1. KHSO4 (space group Pna21): r2SCAN net moment 0.0 μB/atom
2. Mn3O4 (space group Cmcm): r2SCAN+U net moment 0.0 μB/atom; vs lab value: Mn3O4 (I41/amd): net moment = 0.264 μB/atom (the net moment of a spiral magnetic structure, on a single crystal)